formula & space group & system & method & remark & cell volume per atom [Å³/atom] & measured \\
\hline
Li$_{2}$HgSiSe$_{3}$Te & Cm & - & r2SCAN meta-GGA & - & 25.5 & - \\
NaHSe & I4mm & - & vdW-DF2 & - & 23.3 & - \\
Ta$_{2}$CdC & P6$_{3}$/mmc & - & rSCAN & - & 15.5 & - \\
Ge3Si & R3m & +2% biaxial strain in the (0001) plane & GFN1-xTB (tight binding) & - & 24.4 & - \\
ordered Ta$_{1.5}$Nb$_{1.5}$Pt & Pmm2 & - & r2SCAN+D3(BJ)-ATM & - & 17.1 & - \\
MgZn$_{5}$S$_{4}$Se$_{2}$ & P3m1 & biaxial ε$_{∥}$ = -1%, (0001) plane & MACE-MPA-0 (machine-learned potential) & - & 21.6 & - \\
Cu$_{2}$GeTe$_{3}$ & Imm2 & - & GGA-PBEsol & - & 26.2 & - \\
GaTeCl & P2$_{1}$/m & - & optPBE-vdW & - & 31.6 & GaTeCl (Pnnm): volume 28.80 Å³/atom (diffraction) \\
Nb$_{4}$Mo$_{3}$Pt & Pmmm & - & HSE06 hybrid DFT & - & 16.5 & - \\
TiHfAu & P4/nmm & - & GGA-PBEsol & - & 18.2 & - \\
Ti$_{6}$Fe$_{4}$ZnIn & I4/mmm & - & r2SCAN+rVV10 & - & 14.0 & - \\
Sc$_{2}$AlF$_{9}$ & P$\bar{3}$m1 & biaxial ε$_{∥}$ = -2.4%, (0001) plane & HSE06 hybrid DFT & - & 14.5 & - \\
Ti$_{2}$Se$_{3}$ & R$\bar{3}$c & biaxial ε$_{∥}$ = -0.5%, (0001) plane & MACE-MPA-0 (machine-learned potential) & - & 20.8 & - \\
CuSi & Immm & under 5 GPa pressure & HSE06 hybrid DFT & - & 13.6 & - \\
Ba$_{2}$LuFeO$_{6}$ & Fm$\bar{3}$m & - & LAK & not the ground state & 13.9 & - \\
ScGaZnO4 & R3m & -0.75% biaxial strain in the (0001) plane & MS-PBEl & - & 11.5 & - \\